{"formula": "Mo3SnTe8", "sg": "Pm", "case": "sheet, 2 layers", "xc": "LDA", "density of states within about 0.2 eV of the Fermi level [states/eV per atom]": 0.470}
{"formula": "B2 CoFe", "sg": "Pm-3m", "case": "(110)-oriented surface, 7.9 Å film", "xc": "PBEsol", "density of states within about 0.2 eV of the Fermi level [states/eV per atom]": 0.697, "spin polarisation near the Fermi level [%]": -53.28, "largest spin moment on one atom [μB]": 2.839}
{"formula": "Nb2CN", "sg": "R-3m", "case": "(11-20)-oriented surface, 6.3 Å film", "xc": "PBE", "density of states within about 0.2 eV of the Fermi level [states/eV per atom]": 0.571}
{"formula": "Ru3Ga", "sg": "P6_3/mmc", "case": "(0001)-oriented surface, 6.5 Å film", "xc": "PBE", "density of states within about 0.2 eV of the Fermi level [states/eV per atom]": 1.270}
{"formula": "ordered Ge0.75Sn0.25", "sg": "R3m", "xc": "optB86b-vdW", "density of states within about 0.2 eV of the Fermi level [states/eV per atom]": 0.084}
{"formula": "monoclinic CoSb2", "case": "(001)-oriented surface, 5.8 Å film", "xc": "PBE", "density of states within about 0.2 eV of the Fermi level [states/eV per atom]": 0.663}
{"formula": "LaB6", "sg": "Pm-3m", "case": "(110) surface, 11.7 Å film", "xc": "r2SCAN+D3(BJ)", "density of states within about 0.2 eV of the Fermi level [states/eV per atom]": 0.197}
{"formula": "Fe2PCl", "sg": "P4mm", "case": "sheet, 4 layers", "xc": "LDA", "remark": "doubtful", "density of states within about 0.2 eV of the Fermi level [states/eV per atom]": 0.754}
{"formula": "W3Ge2Si4", "sg": "C2/m", "case": "(001)-oriented surface, 9.0 Å film", "xc": "PBEsol", "density of states within about 0.2 eV of the Fermi level [states/eV per atom]": 0.526}
{"formula": "Zr2SSe2Te", "sg": "Pm", "case": "sheet, 2 layers", "xc": "PBE+D3(BJ)", "remark": "doubtful", "density of states within about 0.2 eV of the Fermi level [states/eV per atom]": 0.131}
{"formula": "gamma′-Ni3Al", "sg": "Pm-3m", "xc": "PBEsol", "density of states within about 0.2 eV of the Fermi level [states/eV per atom]": 0.884, "mean Fermi velocity [10⁵ m/s]": 2.392, "spin polarisation near the Fermi level [%]": -40.42, "largest spin moment on one atom [μB]": 0.266, "experimental value": "ordered moment = 0.075 μB (cubic Cu3Au type (L1_2), for Ni, magnetisation)"}
{"formula": "RhPd2", "sg": "P-3m1", "case": "(0001)-oriented surface, 20.2 Å film", "xc": "r2SCAN", "density of states within about 0.2 eV of the Fermi level [states/eV per atom]": 1.934}
{"formula": "Hf2TiSe6", "sg": "R-3", "case": "sheet, 2 layers", "xc": "PBE+D3(BJ)", "remark": "doubtful", "density of states within about 0.2 eV of the Fermi level [states/eV per atom]": 0.103}
{"formula": "WMo3SeTe7", "sg": "Pm", "case": "sheet, 1 layer", "xc": "PBE+D3(BJ)", "density of states within about 0.2 eV of the Fermi level [states/eV per atom]": 0.279}
{"formula": "AgO", "case": "(101) film, about 8 Å thick, with Se for the outermost O", "xc": "PBE+D3(BJ)", "density of states within about 0.2 eV of the Fermi level [states/eV per atom]": 0.373}
{"formula": "MnP-type NiSi", "sg": "Pnma", "case": "(001) surface, 11.0 Å film", "xc": "PBE", "density of states within about 0.2 eV of the Fermi level [states/eV per atom]": 0.369}